Calculated properties

Formula, Space group, System, experimental value, Theory, Remark, Result
rhombohedral KNbO3, -, -, "KNbO3 (Amm2): electronic permittivity 4.5 (single crystal, at 1060 nm, square of refractive index at 1.06 um), refractive index 2.3; KNbO3 (orthorhombic, Amm2): size of the birefringence 0.1789 (single crystal, at 532 nm)", PBE+D2, -, one-third of the trace of the high-frequency dielectric tensor 5.119; n∞ (orientational average) 2.262; ne − no -0.123
Sr2WMoO6, Fm-3m, -, -, LAK, doubtful, spin polarization around the Fermi energy -96.37 %
MoSe2, -, atomically thin sheet, -, GFN1-xTB (tight binding), -, min. optical phonon freq. at Γ (imag. as negative) 140.4 cm⁻¹
BiSb3SeTe5, R3m, -3% uniaxial strain along [1-100], -, PBE+D3(BJ), -, atomic volume 30.7 Å3/atom
BaPbLaPO6, F-43m, +3% biaxial strain in the (001) plane, -, CHGNet 0.3.0 (machine-learned potential), -, strain energy 16.71 meV atom⁻¹; mean in-plane normal stress in the tension-positive convention 6.065 GPa
CuIn2, Immm, -, -, GGA-PBEsol, -, computed band gap Eg 0.00 eV
Na3PS2Se2, Cc, Cc order, -, MACE-MPA-0 (machine-learned potential), "doubtful: the cells may differ in a second way, such as a distortion that only some of them made, so their differences needn't come from the stated change", ΔHf -0.83 eV per atom
Al, R-3c, -, Al (Fm-3m): volume 16.41 Å³/atom (diffraction), PET-OMAD-S (machine-learned potential), -, atomic volume 16.6 Å3/atom
Ge2Si, Imm2, -, -, r²SCAN, -, unit-cell edge length a 3.951 angstrom; cell length b 11.85 angstrom; unit-cell edge length c 5.587 angstrom; density ρ 4.402 g/cc; mean nearest-neighbour (NN) spacing 2.408 angstrom
ordered Mg0.5Zn0.5O, P-3m1, "+2.4% uniaxial strain along [11-20], other dimensions held", -, rigid-ion Morse (force field), without LO-TO splitting, highest Γ-point phonon frequency 700 cm⁻¹
ordered Ge0.75Si0.25, P-4m2, -, -, PET-MAD-S 1.6 (machine-learned potential), -, ΔHf 0.00 eV per atom
wurtzite GaN, P63mc, -2% uniaxial strain along [1-100], -, Stillinger-Weber (force field), -, strain energy 4.035 meV atom⁻¹; uniaxial stress σ (positive in tension) -5.580 GPa
β-RuTa, -, -, volume 16.19 Å³/atom (diffraction), BLYP, -, atomic volume 16.6 Å3/atom
Ba2Ti2N3F3, Cm, -, -, PET-MAD-S 1.6 (machine-learned potential), -, atomic volume 14.5 Å3/atom
MnFe2Pt9, P4/mmm, on the lattice of MnFe2Ni9, -, GGA-PBE, -, net spin moment 0.90 μB/atom
ordered AlAs0.5Sb0.5, P-4m2, -, -, GGA-PBE, -, atomic volume 26.7 Å3/atom
K2CoAlF7, Imma, -, -, PBE+U, -, ΔHf -3.22 eV per atom
Fe2Co2PtNi3, P4mm, -, -, r²SCAN, -, density of states within about 0.2 eV of the Fermi energy 0.551 states/eV per atom; spin polarization around the Fermi energy -50.08 %; highest spin magnetic moment among all atomic sites 3.216 μB
tetragonal perovskite PbTiO3, -, +0.75% biaxial strain in the (100) plane, unstrained PbTiO3 (P4mm): volume 12.63 Å³/atom (diffraction), WC, -, atomic volume 12.6 Å3/atom
BiSbTe, P3m1, +1.5% uniaxial strain along [1-100], -, GGA-PBEsol, -, unit-cell edge length a 4.415 angstrom; unit-cell edge length c 17.43 angstrom; density ρ 7.847 g/cc; mean nearest-neighbour (NN) spacing 3.030 angstrom; minimum first-shell coordination distance d_min of Sb 2.986 angstrom; longest Sb bond length in the first coordination shell 3.173 angstrom
Li3As, P63/mmc, on the lattice of Li3P, -, GGA-PBEsol, -, computed smallest direct gap 2.028 eV
GaAl2B2N5, R3m, "-3.6% uniaxial strain along [0001], other dimensions held", -, GGA-PBE, -, ε(0) 10.9
MnBN2, P-6m2, -, -, WC, -, computed band gap Eg 0.00 eV
Bi2RuFeO6, R3, -1.5% uniaxial strain along [0001], -, GGA-PBE, -, density of states within about 0.2 eV of the Fermi energy 0.660 states/eV per atom; spin polarization around the Fermi energy 38.10 %; highest spin magnetic moment among all atomic sites 3.493 μB; strain energy 0.710 meV atom⁻¹; uniaxial stress σ (positive in tension) -0.925 GPa